When Sn8S3Se5 (C2/m, monoclinic) is calculated with PET-MAD-S 1.6 (machine-learned potential), the shear modulus (Hill average) is 26.21 GPa, the Young's modulus (Hill average) is 67.24 GPa, the Poisson's ratio (Hill average) is 0.282, the longitudinal speed of sound in a polycrystal is 3.906 km/s, the transverse speed of sound in a polycrystal is 2.151 km/s and the elastic Debye temperature is 239.7 K.

We ran PET-OMat-S (machine-learned potential) on MnFeCoNi (P4mm, tetragonal) and found that its shear modulus (Hill average) is 98.86 GPa, its Young's modulus (Hill average) is 209.9 GPa, its elastic constant C11 is 246.4 GPa, its elastic constant C12 is -69.67 GPa, its elastic constant C13 is 44.90 GPa and its elastic constant C33 is 195.6 GPa. When MnFeCoNi (Fm-3m) is measured, the shear modulus is 77 GPa (polycrystal).

When PtPd2CoSi4 (Pm, monoclinic) is calculated with MACE-MPA-0 (machine-learned potential), the shear modulus (Hill average) is 69.72 GPa and the Young's modulus (Hill average) is 183.0 GPa.

We ran PET-OMat-S+D3(BJ) (machine-learned potential) on InGa3S4 (P3m1, trigonal) and found that its shear modulus (Hill average) is 21.09 GPa, its Young's modulus (Hill average) is 52.31 GPa, its elastic constant C11 is 100.7 GPa, its elastic constant C12 is 28.30 GPa, its elastic constant C13 is 10.80 GPa and its elastic constant C33 is 39.12 GPa.

When wurtzite InN (P63mc, hexagonal) is calculated with PET-MAD-S 1.6 (machine-learned potential), the shear modulus (Hill average) is 54.57 GPa, the Young's modulus (Hill average) is 144.8 GPa, the elastic constant C11 is 220.6 GPa, the elastic constant C12 is 111.5 GPa, the elastic constant C13 is 91.51 GPa and the elastic constant C33 is 224.1 GPa. In the lab, InN (P63mc) shows a C12 of 104 GPa (298 K). In the lab, InN (P63mc) shows a C11 of 225 GPa (film, grazing-incidence inelastic x-ray scattering), a C13 of 108 GPa (film, grazing-incidence inelastic x-ray scattering) and a C33 of 265 GPa (film, grazing-incidence inelastic x-ray scattering).

We ran r2SCAN on GaAlAsSb (P3m1, trigonal) and found that its shear modulus (Hill average) is 38.99 GPa, its Young's modulus (Hill average) is 97.14 GPa, its elastic constant C11 is 122.8 GPa, its elastic constant C12 is 41.45 GPa and its elastic constant C13 is 26.79 GPa.

When cristobalite-type BAsO4 is calculated with LDA, the shear modulus (Hill average) is 42.34 GPa, the Young's modulus (Hill average) is 101.8 GPa, the elastic constant C11 is 117.4 GPa, the elastic constant C12 is -9.47 GPa and the elastic constant C13 is 51.97 GPa.

We ran PET-OMat-S (machine-learned potential) on TiCoAl2 (Pmn21, orthorhombic) and found that its shear modulus (Hill average) is 42.59 GPa and its Young's modulus (Hill average) is 114.9 GPa.

When Co2FeCd (Fm-3m, cubic) is calculated with SevenNet-0 (machine-learned potential), the shear modulus (Hill average) is 40.89 GPa, the Young's modulus (Hill average) is 113.8 GPa, the elastic constant C11 is 204.2 GPa, the elastic constant C12 is 158.8 GPa, the elastic constant C44 is 60.66 GPa and the Poisson's ratio (Hill average) is 0.391.

We ran PET-OMat-S (machine-learned potential) on ZrNbIr2 (Amm2, orthorhombic) and found that its shear modulus (Hill average) is 74.14 GPa, its Young's modulus (Hill average) is 198.9 GPa, its Poisson's ratio (Hill average) is 0.341, its longitudinal speed of sound in a polycrystal is 4.781 km/s, its transverse speed of sound in a polycrystal is 2.346 km/s and its elastic Debye temperature is 302.0 K.

When SrTiO3 (Pm-3m) (on the lattice of SrHfO3) is calculated with PBE, the shear modulus (Hill average) is 68.93 GPa, the Young's modulus (Hill average) is 161.9 GPa, the elastic constant C11 is 148.9 GPa, the elastic constant C12 is 49.83 GPa and the elastic constant C44 is 86.00 GPa. Measurements on unstrained SrTiO3 (Pm-3m) find a Young's modulus of 285 GPa. Measurements on unstrained SrTiO3 (cubic perovskite, Pm-3m) find a C12 of 102 GPa (single crystal, 300 K, resonant ultrasound spectroscopy) and a C44 of 124 GPa (298 K). Measurements on unstrained SrTiO3 (cubic, Pm-3m) find a C11 of 318.1 GPa (single crystal). Measurements on unstrained SrTiO3 (perovskite, cubic, Pm-3m) find a shear modulus of 116.78 GPa (298 K, Hill average of single-crystal constants, ultrasonic pulse).

When InGaBi2 (P3m1, trigonal) is calculated with PET-OMat-S (machine-learned potential), the shear modulus (Hill average) is 15.13 GPa, the Young's modulus (Hill average) is 39.24 GPa, the elastic constant C11 is 53.83 GPa, the elastic constant C12 is 24.56 GPa, the elastic constant C13 is 17.55 GPa and the elastic constant C33 is 62.48 GPa.